Simulation summary

α-calcium digermanide (+3% biaxial strain in the (0001) plane) was studied in PBE, where its calculated band gap E_g equals 0.00 eV.
Within PBE, MgS (magnesium sulphide) in P63mc, no. 186 is found to have a volume per atom of 23.1 A^3/atom. When MgS (Fm-3m) is measured, the volume is 17.61 Å³/atom (diffraction).
AgTlTe2 in I-4m2, no. 119 was studied in PBE+SOC, where its N(E) within ~0.2 eV of E_F equals 0.372 states/eV per atom and its ⟨v_F⟩ equals 7.784 10⁵ m/s.
rutile titania was studied in PBEsol, where its calculated band gap E_g equals 1.72 eV. When TiO2 (P42/mnm) is measured, the band gap is 3.1 eV (rutile, nominal reported gap).
InB7N8 in Cmm2 was studied in rev-vdW-DF2, where its cell parameter a equals 5.327 Å, its lattice parameter b equals 12.81 Å, its lattice constant c equals 4.582 Å, its volumetric mass density equals 3.214 g cm⁻³, its nearest-neighbor distance averaged over all atoms equals 1.495 Å and its d_min(In–first shell) equals 1.865 Å.
Within WC, Au2PbSnO4 in P-3m1, no. 164 is found to have a formation enthalpy of -0.66 eV per atom.
Within MACE-MPA-0 (machine-learned potential), Ru4Pt2NiAl7 in P4mm, no. 99 (+2.4% uniaxial strain along [110]) is found to have a volume per atom of 13.8 A^3/atom.
Ba3CdSb2O9 in P-3m1, no. 164 was studied in PBE, where its volumetric mass density equals 6.756 g cm⁻³, its nearest-neighbor distance averaged over all atoms equals 2.206 Å, its cell parameter a equals 5.940 Å, its lattice constant c equals 7.336 Å and its mean Sb-site bond distance (CN = 6) equals 2.030 Å.
Pb2ZrSnSe6 in Cm, no. 8 (+1.5% shear strain between [100] and [010]) was studied in PBE0@PBE, where its calculated direct band gap equals 2.271 eV.
Within PBE+U, MgCoF5 in C2/c, no. 15 is found to have a net magnetic moment μ of 0.00 μB per atom.
Within SevenNet-l3i5 (machine-learned potential), alpha-PbO2-type stannic oxide in Pbcn, no. 60 is found to have a volume per atom of 12.4 A^3/atom. In experiments on SnO2 (P42/mnm), the volume is 11.97 Å³/atom (diffraction).
W3MoTe8 in Pm (-3% uniaxial strain along [100]) was studied in LDA, where its N(E) within ~0.4 eV of E_F equals 0.269 states/eV per atom.
4H-silicon carbide (at 12 GPa) was studied in PBEsol, where its lowest zone-center optical phonon frequency (negative if imaginary) equals 187.7 cm⁻¹ and its mean clamped-ion dielectric constant equals 7.095. In experiments on SiC (4-layer polytype, P63mc) at ambient pressure, the electronic permittivity is 6.78 (along c, fit to measured refractive indices).
Ir2Cu in I4/mmm, no. 139 was studied in MACE-MPA-0 (machine-learned potential), where its formation enthalpy equals 0.10 eV per atom.
LaAgOS in I-4m2 was studied in PBE, where its volumetric mass density equals 5.947 g cm⁻³, its nearest-neighbor distance averaged over all atoms equals 2.574 Å, its cell parameter a equals 5.468 Å, its lattice constant c equals 11.01 Å and its average La-site bond length (first coordination sphere) equals 2.684 Å. Experiment gives LaAgOS (P4/nmm) a density of 6.3 g/cm³ (directly measured, not from X-ray cell, measured density).
Within PBE+D3(BJ), AuBS2 in I-42d, no. 122 is found to have a m_e* of 0.21 m0.